{"compound": "4H-ZnS", "space_group": "P63mc", "system": "started as P63mc (form 2)", "method": "r²SCAN", "energy relative to the P63mc (form 1) phase [meV/atom]": 0.59}
{"compound": "tetragonal TaCuAl2", "space_group": "No. 139", "method": "PBE", "volumetric mass density [g cm⁻³]": 7.945, "average nearest-neighbor distance [Å]": 2.696, "a-axis lattice constant [Å]": 3.812, "lattice parameter c [Å]": 8.585, "⟨dNN⟩ (Cu site, 12-fold coordination) [Å]": 2.812}
{"compound": "cubic KCaWNbO6", "space_group": "No. 216", "system": "pressure: 5 GPa", "method": "PBE", "atomic volume [Å³/atom]": 12.4}
{"compound": "monoclinic ordered PtTe0.5Se1.5", "space_group": "No. 10", "system": "ε_biax = +1% in the (001) plane", "method": "r²SCAN+D3(BJ)", "longest Pt–neighbour distance in the first coordination sphere [Å]": 2.656, "out-of-plane strain normal to (001) [%]": -2.099}
{"compound": "tetragonal Li4BaN2", "space_group": "No. 141", "system": "ε_biax = -0.5% in the (110) plane", "method": "PBE+D3(BJ)", "atomic volume [Å³/atom]": 14.6}
{"compound": "Ga2Al3N2As3", "space_group": "Cm", "method": "PBEsol", "formation energy from the elements [eV/atom]": -0.42}
{"compound": "tetrataenite (NiFe)", "method": "PBE", "formation energy from the elements [eV/atom]": -0.07}
{"compound": "rutile (titanium dioxide)", "method": "GW (G₀W₀@PBEsol)", "theoretical direct band gap [eV]": 3.262, "observed": "smallest direct gap = 3.2 eV (rutile)"}
{"compound": "cubic CoPb", "space_group": "No. 221", "method": "PET-OMat-S (machine-learned potential)", "elastic constant C11 [GPa]": 134.4, "elastic constant C12 [GPa]": 59.82, "elastic constant C44 [GPa]": -8.32}
{"compound": "Ba2CaTeO6", "space_group": "Fm-3m", "method": "PBEsol", "a-axis lattice constant [Å]": 8.397, "volumetric mass density [g cm⁻³]": 6.040, "average nearest-neighbor distance [Å]": 2.178, "smallest first-neighbour distance of calcium [Å]": 2.259, "longest Ca–neighbour distance in the first coordination sphere [Å]": 2.259, "observed": "a = 8.354 Å (cubic double perovskite (elpasolite type), single crystal, 293 K, single-crystal X-ray diffraction), density = 6.04 g/cm³ (perovskite-type, X-ray density)"}
{"compound": "Ge2InGaTe5", "space_group": "P3m1", "system": "+2% biaxial strain in the (0001) plane", "method": "LDA", "theoretical band gap [eV]": 0.00}
{"compound": "InAgO", "space_group": "C2/m", "method": "SevenNet-0 (machine-learned potential)", "formation energy from the elements [eV/atom]": -0.43}